Relaxed structures from a DFT study of Cr on Hf's site in HfO2 (P42/nmc)

They can include metastable forms and reference structures, such as a clean host or a free molecule. Learned potentials proposed many of the starting structures, and made any amorphous part.

A periodic cell (CrHf19O40, charge +2), relaxed in r2SCAN with forces of up to 0.14 eV/Å left:
60
Lattice="3.5764 7.1528 -5.2019 3.5764 7.1528 5.2019 7.1528 -3.5764 -5.2019" pbc="T T T"
O 9.929 2.829 -8.041
O 9.965 6.018 -7.99
O 8.009 4.402 -7.58
Hf 6.271 4.413 -6.566
Hf 9.81 4.466 -6.397
O 6.239 6.169 -5.566
O 9.818 2.607 -5.427
O 6.281 2.756 -5.429
O 9.742 6.333 -5.409
O 13.345 9.876 -5.43
O 7.936 0.907 -4.985
O 8.163 4.454 -4.986
O 11.774 7.951 -4.968
O 7.879 8.083 -4.791
Hf 8.101 -0.865 -3.955
Hf 4.46 6.113 -3.999
Hf 7.997 6.223 -3.953
Hf 8.062 9.976 -4.003
Hf 4.505 2.627 -3.855
Hf 8.049 2.681 -3.904
Hf 11.624 9.833 -3.905
Hf 11.48 6.27 -3.807
O 2.643 2.512 -3.014
O 6.22 5.93 -2.998
O 6.302 10.164 -3.002
O 9.823 2.568 -2.821
O 6.274 2.793 -2.822
O 9.709 6.497 -2.786
O 9.743 9.685 -2.838
O 7.975 0.914 -2.38
O 4.396 4.375 -2.398
O 8.123 4.448 -2.381
O 11.666 8.114 -2.377
O 8.125 11.716 -2.398
O 4.561 0.866 -2.238
O 7.693 8.013 -2.163
O 4.836 8.083 -2.166
Hf 6.265 4.439 -1.409
Hf 2.675 4.526 -1.362
Hf 6.257 11.65 -1.409
Hf 2.686 0.892 -1.302
Cr 6.263 8.046 -1.302
Hf 6.317 0.9 -1.241
Hf 9.777 4.462 -1.242
Hf 9.864 8.048 -1.192
O 2.71 2.769 -0.369
O 6.228 6.619 -0.439
O 6.3 9.475 -0.442
O 6.33 2.637 -0.228
O 9.931 6.18 -0.207
O 4.715 4.597 0.183
O 7.899 4.561 0.234
O 7.809 11.494 0.182
O 1.066 0.851 0.407
O 8.378 8.004 0.397
O 4.145 8.087 0.395
Hf 4.441 6.31 1.348
Hf 8.191 6.245 1.394
O 6.3 6.427 2.189
O 4.384 8.07 2.964

A periodic cell (CrHf19O40, atomic moments summing to 1.8 μB), relaxed in r2SCAN:
60
Lattice="3.5764 7.1528 -5.2019 3.5764 7.1528 5.2019 7.1528 -3.5764 -5.2019" pbc="T T T"
O 9.876 2.792 -8.081
O 8.03 4.426 -7.538
Hf 6.296 4.457 -6.536
Hf 9.894 4.463 -6.472
O 9.829 2.616 -5.478
O 6.275 2.747 -5.477
O 6.253 6.214 -5.53
O 9.812 6.311 -5.484
O 13.37 9.852 -5.469
O 7.955 0.895 -4.937
O 4.306 4.426 -4.931
O 8.146 4.467 -4.935
O 11.735 8.005 -4.925
O 7.966 8.065 -4.864
Hf 8.064 -0.882 -3.923
Hf 4.484 2.671 -3.888
Hf 8.048 2.68 -3.9
Hf 4.478 6.202 -3.92
Hf 8.032 6.242 -3.919
Hf 11.565 6.252 -3.884
Hf 11.624 9.832 -3.903
Hf 8.041 9.889 -3.919
O 6.255 5.989 -2.979
O 6.263 10.105 -2.982
O 6.31 -1.065 -2.875
O 2.662 2.592 -2.945
O 9.838 2.582 -2.871
O 6.259 2.782 -2.871
O 9.786 6.428 -2.875
O 9.797 9.72 -2.879
O 4.52 0.881 -2.278
O 7.98 0.916 -2.326
O 4.41 4.435 -2.319
O 8.117 4.45 -2.327
O 11.643 8.088 -2.337
O 8.111 11.656 -2.32
O 4.687 8.041 -2.225
O 7.831 8.052 -2.22
Hf 2.683 0.892 -1.308
Hf 6.272 0.924 -1.266
Hf 9.824 4.436 -1.265
Hf 2.647 4.481 -1.334
Hf 6.264 4.516 -1.34
Cr 6.256 8.044 -1.284
Hf 9.776 8.053 -1.27
Hf 6.258 11.573 -1.341
O 6.27 6.457 -0.381
O 6.264 9.633 -0.383
O 2.696 2.723 -0.33
O 6.309 2.66 -0.268
O 9.866 6.203 -0.284
O 0.978 0.872 0.335
O 4.641 4.512 0.271
O 7.941 4.505 0.276
O 4.237 8.049 0.36
O 8.296 8.042 0.368
Hf 4.461 6.267 1.314
Hf 8.106 6.261 1.316
O 6.282 6.348 2.258
O 4.423 8.059 2.922

A periodic cell (CrHf19O40, charge -2, atomic moments summing to 3.5 μB), relaxed in r2SCAN with forces of up to 0.18 eV/Å left:
60
Lattice="3.5764 7.1528 -5.2019 3.5764 7.1528 5.2019 7.1528 -3.5764 -5.2019" pbc="T T T"
O 9.892 2.716 -8.081
O 8.125 4.513 -7.484
Hf 10.008 4.487 -6.546
Hf 6.387 4.465 -6.439
O 9.67 6.27 -5.571
O 6.205 2.636 -5.533
O 9.643 2.72 -5.54
O 6.214 6.324 -5.513
O 13.292 9.743 -5.488
O 7.998 8.112 -5.03
O 4.5 4.475 -4.925
O 8.037 0.87 -4.844
O 7.874 4.481 -4.828
O 11.303 8.076 -4.791
Hf 8.09 6.348 -3.97
Hf 8.171 -0.933 -3.886
Hf 4.495 2.678 -3.945
Hf 8.104 2.691 -3.868
Hf 4.561 6.245 -3.861
Hf 11.656 6.269 -3.897
Hf 8.147 9.832 -3.89
Hf 11.707 9.862 -3.888
O 6.341 6.006 -2.966
O 6.353 10.078 -2.961
O 6.358 -0.946 -2.93
O 2.715 2.577 -2.91
O 9.906 2.623 -2.91
O 6.248 2.67 -2.926
O 9.83 6.162 -2.915
O 9.918 9.904 -2.882
O 8.138 8.066 -2.517
O 4.563 0.866 -2.4
O 4.422 4.439 -2.298
O 4.657 8.039 -2.284
O 11.644 7.984 -2.286
O 8.201 11.699 -2.311
O 8.067 0.954 -2.229
O 8.1 4.267 -2.233
Hf 2.785 0.889 -1.406
Hf 6.28 4.521 -1.375
Hf 9.791 8.025 -1.37
Hf 6.382 11.603 -1.397
Hf 6.3 0.967 -1.274
Hf 9.873 4.419 -1.266
Hf 2.664 4.474 -1.202
Cr 6.328 8.061 -1.058
O 2.516 2.612 -0.336
O 6.134 2.772 -0.302
O 6.115 6.176 -0.261
O 9.728 6.268 -0.348
O 6.104 9.974 -0.238
O 7.981 8.052 0.214
O 4.247 4.473 0.328
O 8.055 4.474 0.324
O 0.698 0.855 0.362
O 4.197 8.054 0.381
Hf 4.569 6.257 1.307
Hf 8.155 6.271 1.285
O 6.354 6.331 2.291
O 4.502 7.989 2.939

A periodic cell (CrHf19O40, charge -4, atomic moments summing to 1.8 μB), relaxed in r2SCAN with forces of up to 0.14 eV/Å left:
60
Lattice="3.5764 7.1528 -5.2019 3.5764 7.1528 5.2019 7.1528 -3.5764 -5.2019" pbc="T T T"
O 9.874 2.549 -8.142
O 8.149 4.388 -7.479
Hf 9.959 4.462 -6.599
Hf 6.373 4.458 -6.418
O 6.512 2.6 -5.608
O 9.542 2.751 -5.611
O 9.752 6.241 -5.593
O 6.227 6.354 -5.454
O 13.465 9.737 -5.515
O 8.087 8.079 -5.071
O 4.652 4.411 -4.904
O 8.194 0.808 -4.824
O 7.87 4.537 -4.811
O 11.336 8.072 -4.838
Hf 8.051 6.374 -3.952
Hf 8.102 -1 -3.9
Hf 8.057 2.678 -3.935
Hf 11.676 6.197 -3.936
Hf 4.535 6.254 -3.916
Hf 8.031 9.838 -3.948
Hf 11.643 9.829 -3.856
Hf 4.28 2.687 -3.828
O 6.186 2.653 -2.987
O 9.919 2.675 -2.981
O 9.823 9.982 -2.951
O 6.29 -0.755 -2.947
O 6.306 6.014 -2.949
O 9.81 6.064 -2.94
O 6.276 10.074 -2.94
O 2.582 2.855 -2.691
O 8.133 8.071 -2.594
O 4.451 8.02 -2.521
O 4.449 0.951 -2.404
O 4.416 4.422 -2.292
O 11.538 8.091 -2.285
O 8.143 11.702 -2.292
O 8.054 1.073 -2.238
O 8.055 4.208 -2.222
Hf 2.705 0.893 -1.379
Hf 6.226 4.487 -1.426
Hf 9.72 8.048 -1.404
Hf 6.334 11.631 -1.443
Hf 6.27 0.946 -1.315
Hf 9.832 4.423 -1.305
Hf 2.595 4.477 -1.203
O 9.818 6.281 -0.383
O 6.154 2.779 -0.335
O 2.691 2.587 -0.243
O 6.336 6.087 -0.189
Cr 6.206 8.064 -0.177
O 6.168 10.047 -0.181
O 0.81 0.874 0.19
O 4.265 7.971 0.204
O 8.167 8.138 0.161
O 4.278 4.543 0.298
O 8.262 4.445 0.358
Hf 8.038 6.332 1.235
Hf 4.7 6.272 1.384
O 6.423 6.086 2.499
O 4.512 7.971 2.848

A periodic cell (CrHf19O40, charge -4, atomic moments summing to 3.5 μB), relaxed in r2SCAN:
60
Lattice="3.5764 7.1528 -5.2019 3.5764 7.1528 5.2019 7.1528 -3.5764 -5.2019" pbc="T T T"
O 9.815 2.837 -8.126
O 7.93 4.474 -7.551
Hf 9.89 4.557 -6.702
Hf 6.264 4.49 -6.305
O 9.391 6.365 -5.851
O 6.367 2.578 -5.477
O 9.733 2.787 -5.491
O 6.4 6.378 -5.476
O 13.309 9.625 -5.452
O 11.173 4.735 -5.002
O 11.413 7.98 -4.974
O 8.061 8.294 -5.022
O 8.18 0.872 -4.861
O 7.907 4.497 -4.845
O 4.778 4.443 -4.632
Hf 8 -1.078 -4.087
Hf 4.476 2.423 -4.087
Hf 8.107 6.45 -4.085
Hf 8.04 2.683 -3.927
Hf 11.639 9.825 -3.932
Hf 11.881 6.291 -3.811
Hf 4.592 6.206 -3.661
Hf 7.986 9.89 -3.664
O 6.217 -1.127 -3.173
O 9.884 6.486 -3.17
O 6.084 10.069 -2.952
O 6.47 6.027 -2.916
O 9.886 9.703 -2.899
O 9.998 2.568 -2.837
O 6.098 2.784 -2.824
O 2.936 2.854 -2.724
O 4.471 0.77 -2.445
O 4.566 8.028 -2.413
O 7.987 8.079 -2.422
O 11.757 8.058 -2.365
O 7.875 1.098 -2.341
O 8.213 4.228 -2.326
O 4.484 4.887 -1.968
O 8.047 11.21 -1.966
Hf 9.801 7.959 -1.488
Hf 2.683 0.887 -1.431
Hf 6.418 4.537 -1.424
Hf 6.105 11.545 -1.448
Hf 6.184 1.112 -1.237
Hf 9.913 4.246 -1.235
Hf 2.687 4.446 -1.108
O 10.27 6.15 -0.653
Cr 6.263 8.044 -0.75
O 2.495 2.558 -0.313
O 6.324 2.877 -0.222
O 6.207 6.089 -0.117
O 6.313 10.005 -0.128
O 0.844 0.642 0.191
O 8.242 4.528 0.229
O 8.498 7.781 0.202
O 4.164 4.492 0.559
Hf 4.462 6.516 1.113
Hf 7.798 6.218 1.396
O 6.012 6.089 2.487
O 4.469 8.161 2.756

A periodic cell (CrHf19O40, charge -3, atomic moments summing to 2.7 μB), relaxed in r2SCAN with forces of up to 0.11 eV/Å left:
60
Lattice="3.5764 7.1528 -5.2019 3.5764 7.1528 5.2019 7.1528 -3.5764 -5.2019" pbc="T T T"
O 9.836 2.572 -8.127
O 8.138 4.499 -7.495
Hf 9.965 4.474 -6.608
Hf 6.371 4.451 -6.426
O 6.438 2.599 -5.575
O 9.589 2.762 -5.589
O 9.675 6.243 -5.605
O 6.27 6.333 -5.466
O 13.405 9.717 -5.502
O 8.065 8.123 -5.066
O 4.618 4.413 -4.913
O 8.199 0.841 -4.808
O 7.85 4.509 -4.801
O 11.323 8.02 -4.812
Hf 8.105 -1.02 -3.961
Hf 8.04 6.377 -3.983
Hf 4.347 2.655 -3.861
Hf 8.053 2.68 -3.9
Hf 4.525 6.233 -3.883
Hf 11.656 6.203 -3.873
Hf 11.634 9.82 -3.906
Hf 8.043 9.85 -3.91
O 6.328 -0.744 -2.953
O 9.921 2.704 -2.952
O 9.793 6.066 -2.952
O 6.178 2.659 -2.947
O 6.309 6.02 -2.941
O 9.854 9.988 -2.924
O 6.264 10.078 -2.947
O 2.635 2.819 -2.75
O 8.139 8.076 -2.584
O 4.45 8.017 -2.542
O 4.451 0.914 -2.405
O 4.418 4.46 -2.293
O 11.546 8.027 -2.286
O 8.132 11.696 -2.298
O 8.061 1.119 -2.196
O 8.046 4.214 -2.199
Hf 2.707 0.889 -1.36
Hf 6.22 4.506 -1.404
Hf 9.724 8.029 -1.387
Hf 6.331 11.596 -1.414
Hf 6.268 0.952 -1.306
Hf 9.835 4.401 -1.305
Hf 2.595 4.49 -1.215
O 9.914 6.259 -0.38
Cr 6.233 8.05 -0.4
O 2.647 2.608 -0.268
O 6.214 2.788 -0.301
O 6.178 9.986 -0.162
O 6.313 6.119 -0.147
O 0.841 0.815 0.165
O 4.286 8.016 0.178
O 8.176 8.067 0.164
O 4.295 4.538 0.299
O 8.28 4.47 0.367
Hf 8.072 6.28 1.306
Hf 4.628 6.281 1.369
O 6.359 6.151 2.446
O 4.516 8.021 2.821

A periodic cell (CrHf19O40, charge -3, atomic moments summing to 4.2 μB), relaxed in r2SCAN with forces of up to 0.15 eV/Å left:
60
Lattice="3.5764 7.1528 -5.2019 3.5764 7.1528 5.2019 7.1528 -3.5764 -5.2019" pbc="T T T"
O 9.815 2.563 -8.092
O 8.131 4.557 -7.47
Hf 9.961 4.502 -6.534
Hf 6.365 4.447 -6.424
O 6.402 2.618 -5.552
O 9.655 2.747 -5.552
O 9.712 6.271 -5.551
O 6.306 6.309 -5.497
O 13.447 9.7 -5.476
O 8.046 8.131 -5.013
O 4.656 4.425 -4.918
O 8.153 0.863 -4.803
O 7.91 4.499 -4.799
O 11.295 8.064 -4.799
Hf 8.088 -1.006 -3.963
Hf 8.029 6.368 -3.968
Hf 4.39 2.651 -3.91
Hf 8.055 2.682 -3.859
Hf 4.473 6.22 -3.899
Hf 11.605 6.244 -3.898
Hf 11.641 9.831 -3.897
Hf 8.079 9.866 -3.9
O 6.275 6.04 -2.952
O 6.268 10.058 -2.959
O 6.339 -0.744 -2.916
O 2.644 2.621 -2.855
O 6.195 2.651 -2.932
O 9.909 2.705 -2.928
O 9.769 6.094 -2.914
O 9.882 9.974 -2.898
O 4.434 8.018 -2.497
O 8.13 8.085 -2.516
O 4.467 0.915 -2.353
O 4.382 4.418 -2.308
O 11.558 7.959 -2.269
O 8.157 11.688 -2.313
O 8.074 1.111 -2.17
O 8.032 4.24 -2.176
Hf 2.697 0.892 -1.353
Hf 6.192 4.529 -1.385
Hf 6.349 11.562 -1.389
Hf 6.265 0.972 -1.303
Hf 9.843 4.386 -1.302
Cr 6.269 8.041 -1.268
Hf 9.734 8.008 -1.324
Hf 2.596 4.493 -1.217
O 2.6 2.63 -0.305
O 6.186 2.809 -0.282
O 9.928 6.239 -0.341
O 6.308 6.068 -0.122
O 6.181 10.025 -0.128
O 0.859 0.804 0.202
O 4.256 4.514 0.295
O 4.317 8.044 0.294
O 8.179 8.043 0.279
O 8.331 4.448 0.387
Hf 4.576 6.282 1.303
Hf 8.091 6.268 1.3
O 6.323 6.318 2.353
O 4.492 8.021 2.857

A periodic cell (CrHf19O40, charge -1, atomic moments summing to 2.7 μB), relaxed in r2SCAN with forces of up to 0.12 eV/Å left:
60
Lattice="3.5764 7.1528 -5.2019 3.5764 7.1528 5.2019 7.1528 -3.5764 -5.2019" pbc="T T T"
O 9.87 2.756 -8.085
O 8.055 4.459 -7.478
Hf 10.009 4.473 -6.589
Hf 6.317 4.45 -6.428
O 6.216 2.63 -5.495
O 9.886 2.732 -5.494
O 9.885 6.206 -5.496
O 6.257 6.305 -5.537
O 13.411 9.811 -5.48
O 8.145 0.909 -4.869
O 4.496 4.487 -4.935
O 7.957 4.454 -4.87
O 8.105 8.025 -4.906
O 11.562 8.059 -4.862
Hf 8.117 -0.88 -3.89
Hf 4.447 2.718 -3.924
Hf 8.049 2.683 -3.854
Hf 7.98 6.244 -3.889
Hf 4.481 6.28 -3.928
Hf 11.582 6.266 -3.906
Hf 8.037 9.815 -3.93
Hf 11.624 9.834 -3.869
O 2.653 2.557 -2.952
O 6.219 5.915 -3.014
O 6.301 10.17 -3.012
O 6.319 -0.998 -2.901
O 9.861 2.632 -2.909
O 6.237 2.729 -2.91
O 9.779 6.357 -2.901
O 9.801 9.753 -2.884
O 4.541 0.87 -2.317
O 8.006 0.949 -2.266
O 4.355 4.366 -2.318
O 8.093 4.414 -2.267
O 7.824 8.031 -2.289
O 4.694 8.051 -2.288
O 11.618 8.052 -2.277
O 8.167 11.722 -2.32
Hf 2.685 0.893 -1.421
Hf 6.196 4.465 -1.388
Hf 9.661 8.043 -1.389
Hf 6.326 11.626 -1.387
Hf 6.272 0.899 -1.224
Hf 2.627 4.49 -1.227
Hf 9.826 4.463 -1.223
Cr 6.259 8.044 -0.955
O 2.69 2.634 -0.336
O 6.267 2.703 -0.278
O 6.257 6.185 -0.347
O 9.794 6.311 -0.293
O 6.268 9.905 -0.347
O 0.84 0.916 0.298
O 4.449 4.452 0.267
O 8.116 4.457 0.34
O 4.565 8.047 0.28
O 7.959 8.044 0.277
Hf 4.498 6.221 1.28
Hf 8.093 6.25 1.295
O 6.294 6.38 2.249
O 4.406 8.067 2.888

A periodic cell (CrHf19O40, charge +1, atomic moments summing to 0.9 μB), relaxed in r2SCAN:
60
Lattice="3.5764 7.1528 -5.2019 3.5764 7.1528 5.2019 7.1528 -3.5764 -5.2019" pbc="T T T"
O 9.908 2.824 -8.059
O 8.022 4.415 -7.559
Hf 6.282 4.433 -6.55
Hf 9.863 4.475 -6.423
O 6.26 6.193 -5.56
O 6.275 2.753 -5.452
O 9.83 2.619 -5.449
O 9.764 6.335 -5.439
O 13.354 9.867 -5.446
O 7.939 0.909 -4.962
O 4.272 4.385 -4.989
O 8.165 4.463 -4.961
O 11.763 7.977 -4.947
O 7.909 8.088 -4.825
Hf 4.462 6.154 -3.973
Hf 8.061 9.949 -3.977
Hf 8.09 -0.871 -3.945
Hf 4.49 2.649 -3.87
Hf 8.049 2.687 -3.901
Hf 8.011 6.242 -3.944
Hf 11.626 9.839 -3.903
Hf 11.516 6.274 -3.829
O 2.65 2.541 -2.98
O 6.229 5.948 -3.011
O 6.294 10.146 -3.007
O 9.766 9.702 -2.858
O 6.36 -1.104 -2.819
O 9.829 2.574 -2.842
O 6.268 2.798 -2.845
O 9.744 6.471 -2.82
O 7.984 0.912 -2.354
O 4.399 4.401 -2.368
O 8.118 4.459 -2.354
O 11.655 8.11 -2.358
O 8.123 11.701 -2.37
O 4.548 0.88 -2.249
O 7.767 8.011 -2.163
O 4.762 8.081 -2.167
Hf 6.261 4.497 -1.385
Hf 6.264 11.605 -1.383
Hf 2.687 0.899 -1.304
Hf 6.304 0.922 -1.253
Hf 2.663 4.516 -1.347
Hf 9.796 4.451 -1.254
Cr 6.264 8.051 -1.297
Hf 9.814 8.048 -1.22
O 2.696 2.759 -0.354
O 6.224 6.543 -0.441
O 6.315 9.561 -0.439
O 6.323 2.659 -0.246
O 9.912 6.189 -0.237
O 4.681 4.567 0.214
O 7.914 4.545 0.256
O 1.041 0.86 0.375
O 8.358 8.017 0.404
O 4.175 8.087 0.399
Hf 4.453 6.304 1.335
Hf 8.163 6.251 1.374
O 6.297 6.405 2.219
O 4.401 8.059 2.952

A periodic cell (CrHf19O40, atomic moments summing to 1.8 μB), relaxed in r2SCAN with forces of up to 0.10 eV/Å left:
60
Lattice="3.5764 7.1528 -5.2019 3.5764 7.1528 5.2019 7.1528 -3.5764 -5.2019" pbc="T T T"
O 9.876 2.809 -8.079
O 8.024 4.442 -7.527
Hf 6.282 4.462 -6.534
Hf 9.87 4.48 -6.455
O 9.801 2.617 -5.475
O 6.291 2.754 -5.478
O 6.251 6.21 -5.502
O 9.79 6.332 -5.484
O 13.375 9.845 -5.461
O 7.944 0.895 -4.931
O 4.317 4.418 -4.929
O 8.145 4.481 -4.919
O 11.736 8.004 -4.925
O 7.955 8.079 -4.857
Hf 8.047 -0.884 -3.916
Hf 4.495 2.654 -3.893
Hf 8.048 2.68 -3.908
Hf 4.474 6.198 -3.913
Hf 11.576 6.249 -3.883
Hf 8.046 6.259 -3.909
Hf 11.631 9.832 -3.894
Hf 8.047 9.904 -3.913
O 6.259 10.093 -2.982
O 6.294 -1.042 -2.869
O 2.673 2.623 -2.948
O 9.825 2.615 -2.859
O 6.262 2.798 -2.866
O 6.258 6.129 -2.914
O 9.802 6.446 -2.876
O 9.807 9.746 -2.881
O 4.509 0.9 -2.269
O 7.983 0.919 -2.323
O 4.434 4.486 -2.324
O 8.102 4.499 -2.321
O 11.657 8.112 -2.334
O 8.093 11.655 -2.316
O 4.647 8.087 -2.219
O 7.874 8.092 -2.225
Cr 6.262 8 -1.38
Hf 2.683 0.894 -1.28
Hf 6.27 0.936 -1.269
Hf 9.822 4.423 -1.268
Hf 2.665 4.489 -1.34
Hf 6.269 4.535 -1.32
Hf 9.807 8.05 -1.258
Hf 6.248 11.533 -1.32
O 6.277 6.487 -0.359
O 6.263 9.589 -0.405
O 2.698 2.737 -0.334
O 6.302 2.673 -0.267
O 9.888 6.189 -0.288
O 0.99 0.871 0.346
O 4.638 4.536 0.274
O 7.941 4.513 0.282
O 8.355 8.035 0.391
O 4.175 8.052 0.392
Hf 4.446 6.284 1.336
Hf 8.094 6.266 1.329
O 6.273 6.349 2.279
O 4.434 8.07 2.937

A periodic cell (CrHf19O40, atomic moments summing to 1.8 μB), relaxed in r2SCAN with forces of up to 0.10 eV/Å left:
60
Lattice="3.5764 7.1528 -5.2019 3.5764 7.1528 5.2019 7.1528 -3.5764 -5.2019" pbc="T T T"
O 9.895 2.822 -8.118
O 8.057 4.47 -7.564
Hf 6.304 4.457 -6.589
Hf 9.889 4.491 -6.473
O 9.838 2.614 -5.513
O 6.305 2.753 -5.524
O 6.284 6.188 -5.526
O 9.789 6.349 -5.511
O 13.407 9.848 -5.498
O 7.966 0.898 -4.965
O 4.331 4.412 -4.959
O 11.774 7.994 -4.96
O 8.173 4.474 -4.949
O 7.956 8.084 -4.886
Hf 4.504 2.623 -3.955
Hf 4.488 6.191 -3.955
Hf 8.07 -0.892 -3.949
Hf 8.062 2.675 -3.944
Hf 11.613 6.248 -3.905
Hf 8.073 6.26 -3.946
Hf 11.663 9.828 -3.942
Hf 8.074 9.904 -3.943
O 2.704 2.649 -2.972
O 6.287 10.077 -3.008
O 6.315 -1 -2.894
O 9.834 2.678 -2.899
O 6.276 2.794 -2.91
O 6.275 6.248 -2.918
O 9.83 6.438 -2.905
O 9.843 9.785 -2.927
O 8.024 0.93 -2.356
O 4.474 4.527 -2.362
O 8.092 4.54 -2.359
O 11.682 8.123 -2.37
O 4.517 0.907 -2.307
O 7.933 8.118 -2.261
O 8.099 11.673 -2.348
O 4.642 8.136 -2.236
Cr 6.29 7.946 -1.49
Hf 2.699 4.489 -1.384
Hf 2.706 0.889 -1.287
Hf 6.291 0.927 -1.333
Hf 9.831 4.412 -1.329
Hf 6.282 4.528 -1.341
Hf 9.847 8.032 -1.285
Hf 6.276 11.483 -1.331
O 2.721 2.75 -0.363
O 6.285 6.497 -0.406
O 6.32 9.559 -0.434
O 6.328 2.665 -0.316
O 9.944 6.169 -0.324
O 4.668 4.538 0.244
O 7.957 4.515 0.242
O 1.056 0.866 0.328
O 8.412 8.008 0.363
O 4.168 8.067 0.38
Hf 4.454 6.295 1.305
Hf 8.115 6.253 1.311
O 6.29 6.343 2.245
O 4.469 8.079 2.916

A periodic cell (CrHf19O40, charge -3, atomic moments summing to 2.7 μB), relaxed in r2SCAN with forces of up to 0.16 eV/Å left:
60
Lattice="3.5764 7.1528 -5.2019 3.5764 7.1528 5.2019 7.1528 -3.5764 -5.2019" pbc="T T T"
O 9.828 2.183 -8.342
O 8.211 4.413 -7.618
Hf 6.322 4.468 -6.492
Hf 9.835 4.707 -6.378
O 9.547 2.743 -5.764
O 13.709 9.73 -5.682
O 6.51 2.678 -5.585
O 6.105 6.23 -5.493
O 9.673 6.498 -5.333
O 8.035 4.613 -4.955
O 11.691 8.067 -4.992
O 8.03 0.819 -4.88
O 4.606 4.296 -4.871
O 7.675 8.046 -4.715
Hf 8.112 2.729 -4.019
Hf 4.491 6.213 -3.991
Hf 11.609 6.272 -3.928
Hf 8.003 9.843 -3.887
Hf 8.078 -0.945 -3.839
Hf 11.562 9.774 -3.817
Hf 4.408 2.6 -3.693
Hf 8.041 6.331 -3.724
O 9.924 2.963 -3.169
O 6.346 2.618 -2.929
O 6.211 5.996 -2.886
O 9.899 5.98 -2.875
O 9.791 10.132 -2.936
O 6.267 -0.736 -2.802
O 2.561 2.709 -2.747
O 6.269 9.761 -2.732
O 4.21 7.791 -2.488
O 8.272 1.103 -2.37
O 8.295 7.99 -2.357
O 11.431 8.021 -2.355
O 8.044 4.396 -2.307
O 8.023 11.739 -2.28
O 4.47 4.234 -2.185
O 4.504 1.15 -2.06
Hf 6.472 0.958 -1.419
Hf 9.905 4.338 -1.437
Hf 2.602 4.488 -1.339
Hf 6.268 4.487 -1.306
Cr 5.563 8.517 -1.274
Hf 2.72 0.931 -1.153
Hf 6.332 11.416 -1.155
Hf 9.785 7.963 -1.09
O 6.164 2.628 -0.236
O 2.639 2.741 -0.173
O 9.843 6.101 -0.246
O 6.364 6.091 -0.08
O 6.4 9.725 -0.006
O 8.2 4.261 0.21
O 0.959 0.913 0.277
O 4.309 4.535 0.346
O 4.357 8.004 0.258
O 8.373 7.988 0.54
Hf 8.113 6.067 1.187
Hf 4.687 6.246 1.396
O 6.472 6.22 2.427
O 4.619 7.916 2.873

A periodic cell (CrHf19O40, charge -3, atomic moments summing to 4.2 μB), relaxed in r2SCAN with forces of up to 0.15 eV/Å left:
60
Lattice="3.5764 7.1528 -5.2019 3.5764 7.1528 5.2019 7.1528 -3.5764 -5.2019" pbc="T T T"
O 9.819 2.245 -8.3
O 8.162 4.423 -7.578
Hf 6.33 4.462 -6.467
Hf 9.864 4.598 -6.404
O 9.543 2.709 -5.727
O 13.691 9.748 -5.651
O 6.491 2.667 -5.577
O 6.2 6.244 -5.444
O 9.815 6.406 -5.446
O 11.643 8.058 -4.952
O 8.047 0.809 -4.868
O 4.617 4.338 -4.879
O 8.037 4.577 -4.915
O 7.846 8.057 -4.767
Hf 8.082 2.689 -3.993
Hf 4.453 6.249 -3.987
Hf 8.088 -0.973 -3.862
Hf 11.606 6.233 -3.911
Hf 7.983 9.895 -3.911
Hf 7.991 6.305 -3.76
Hf 11.548 9.76 -3.82
Hf 4.379 2.626 -3.743
O 9.886 2.904 -3.102
O 6.316 2.645 -2.934
O 6.17 6.042 -2.869
O 9.848 6.045 -2.884
O 9.768 10.025 -2.904
O 6.289 -0.722 -2.823
O 2.565 2.695 -2.76
O 6.27 9.937 -2.82
O 4.207 7.921 -2.519
O 8.194 1.054 -2.286
O 8.016 4.433 -2.279
O 8.146 7.934 -2.283
O 11.452 8.011 -2.327
O 8.076 11.767 -2.271
O 4.445 4.243 -2.201
O 4.49 1.147 -2.115
Hf 6.389 0.989 -1.384
Hf 9.864 4.357 -1.416
Hf 2.585 4.463 -1.333
Hf 6.23 4.498 -1.302
Cr 6.142 8.022 -1.331
Hf 2.722 0.902 -1.19
Hf 6.343 11.442 -1.184
Hf 9.753 7.966 -1.149
O 9.846 6.125 -0.261
O 2.674 2.708 -0.208
O 6.185 2.694 -0.242
O 6.371 6.112 -0.08
O 6.299 9.795 -0.044
O 0.976 0.904 0.237
O 8.237 4.284 0.262
O 4.323 4.567 0.329
O 4.271 8.007 0.311
O 8.341 8.009 0.509
Hf 8.127 6.098 1.219
Hf 4.658 6.292 1.404
O 6.454 6.29 2.434
O 4.579 7.959 2.88

A periodic cell (CrHf19O40, atomic moments summing to 1.8 μB), relaxed in r2SCAN with forces of up to 0.11 eV/Å left:
60
Lattice="3.5764 7.1528 -5.2019 3.5764 7.1528 5.2019 7.1528 -3.5764 -5.2019" pbc="T T T"
O 9.886 2.815 -8.073
O 8.025 4.443 -7.516
Hf 6.309 4.438 -6.468
Hf 9.964 4.473 -6.515
O 6.23 2.685 -5.467
O 9.87 2.676 -5.467
O 6.257 6.247 -5.548
O 9.825 6.262 -5.471
O 13.378 9.836 -5.461
O 8.035 0.912 -4.917
O 4.366 4.44 -4.942
O 8.062 4.449 -4.917
O 11.68 8.02 -4.903
O 8.017 8.053 -4.884
Hf 8.101 -0.875 -3.917
Hf 4.471 2.674 -3.898
Hf 8.049 2.68 -3.871
Hf 4.473 6.222 -3.941
Hf 7.997 6.234 -3.917
Hf 11.552 6.263 -3.872
Hf 11.625 9.833 -3.883
Hf 8.049 9.868 -3.94
O 2.653 2.518 -2.973
O 6.225 5.914 -3.017
O 6.296 10.179 -3.019
O 6.334 -1.078 -2.878
O 9.84 2.577 -2.872
O 6.258 2.785 -2.873
O 9.762 6.44 -2.878
O 9.789 9.7 -2.87
O 4.561 0.875 -2.3
O 7.98 0.913 -2.299
O 4.365 4.382 -2.32
O 8.117 4.452 -2.301
O 11.65 8.071 -2.315
O 8.157 11.711 -2.32
O 7.773 8.028 -2.232
O 4.748 8.067 -2.233
Hf 2.684 0.892 -1.381
Hf 6.229 4.487 -1.373
Hf 6.293 11.604 -1.374
Hf 2.636 4.499 -1.265
Hf 9.709 8.042 -1.313
Hf 6.28 0.909 -1.221
Hf 9.817 4.45 -1.221
Cr 6.259 8.044 -1.128
O 6.231 6.375 -0.388
O 6.295 9.715 -0.39
O 2.691 2.69 -0.347
O 6.298 2.677 -0.259
O 9.851 6.251 -0.269
O 0.928 0.885 0.318
O 4.579 4.497 0.259
O 7.995 4.494 0.299
O 8.123 8.024 0.299
O 4.4 8.067 0.299
Hf 4.474 6.262 1.304
Hf 8.122 6.251 1.329
O 6.292 6.42 2.229
O 4.384 8.064 2.904
